DFT results

HfO2 (space group Pca21) by PBEsol0 -> theoretical minimum direct band gap 6.988 eV; vs lab value: HfO2 (monoclinic, P21/c): smallest direct gap = 5.61 eV (powder, 300 K, diffuse reflectance)
CdCl2 (space group Fm-3m) by PBE+D3(BJ) -> cell volume per atom 23.0 Å3/atom; vs lab value: CdCl2 (R-3m): volume = 24.94 Å³/atom (diffraction)
ZrSnS3Te (space group P3m1), -1.5% biaxial strain in the (0001) plane, other dimensions held by DFT-LDA -> N(E) within ~0.4 eV of E_F 0.263 states/eV per atom, total energy per atom referenced to zero strain 4.233 meV per atom, direction-averaged in-plane stress σ_ip (positive for tension) -1.981 GPa
ordered Rb0.5Li0.5TaO3 (space group #25), uniaxial ε_[100] = +2%, ε_⊥ = 0 by optB88-vdW -> total energy per atom referenced to zero strain 5.697 meV per atom, axial stress under uniaxial loading (tensile positive) 6.844 GPa
LiBaCl3 (space group #221) by DFT (PBEsol) -> cell volume per atom 22.0 Å3/atom
ordered InSb0.25As0.5P0.25 (space group #111) by DFT (PBE) -> ΔH_f -0.18 eV atom⁻¹
Nb by DFT (r2SCAN) -> N(E) within ~0.2 eV of E_F 1.462 states/eV per atom, mean Fermi speed 5.797 10⁵ m/s, ħω_p (directional average) 9.256 eV, orientationally averaged ρλ figure of merit 3.986 10⁻¹⁶ Ω m²; vs lab value: plasma energy = 7.91 eV (from infrared Drude fit, optical), product of resistivity and mean free path = 3.72 10⁻¹⁶ Ω m² (the material constant of Mayadas et al.)
ordered Ga0.75Al0.25P0.5As0.5 (space group #8), uniaxially strained by -1.5% along [001] by DFT (PBE) -> longest Al–neighbour distance in the first coordination sphere 2.463 Å, mean lateral strain ε_lat 0.343 %
ZrSb2 (space group #70), (100) biaxial strain, ε = -2.25% by DFT (PBE) -> cell volume per atom 22.9 Å3/atom; vs lab value: unstrained ZrSb2 (Pnnm): volume = 24.13 Å³/atom (diffraction)
BeAu (space group Pm-3m) by DFT (PBEsol) -> cell volume per atom 12.6 Å3/atom; vs lab value: BeAu (P213): volume = 12.71 Å³/atom (diffraction)
Ga2AlP3 (space group #186) by PBEsol+D3(BJ) -> hole effective mass m_h* harmonically averaged over directions 0.309 m_0
NiCl2 (space group Fm-3m) by LDA (VWN) (remark: doubtful: it includes the strain energy of another functional's geometry) -> relative energy E_rel (reference: R-3m structure) 538.0 meV per atom
LaYAl2O6 (space group #121), -1.5% (001) biaxial strain, out-of-plane dimension fixed by rSCAN -> theoretical E_g 4.10 eV
WMoS2Se2 (space group Cm), +2.4% uniaxial strain along [001] by PBE+D3(BJ) -> average electron effective mass 0.65 m_0
ordered PtNiGe0.5Si1.5 (space group #6), (001) biaxial strain, ε = +0.8% by DFT (r2SCAN) -> N(E) within ~0.2 eV of E_F 0.217 states/eV per atom
PdNi2 (space group #71), +2% (010) biaxial strain, out-of-plane dimension fixed by SevenNet-l3i5 (machine-learned potential) -> total energy per atom referenced to zero strain 10.70 meV per atom, direction-averaged in-plane stress σ_ip (positive for tension) 6.489 GPa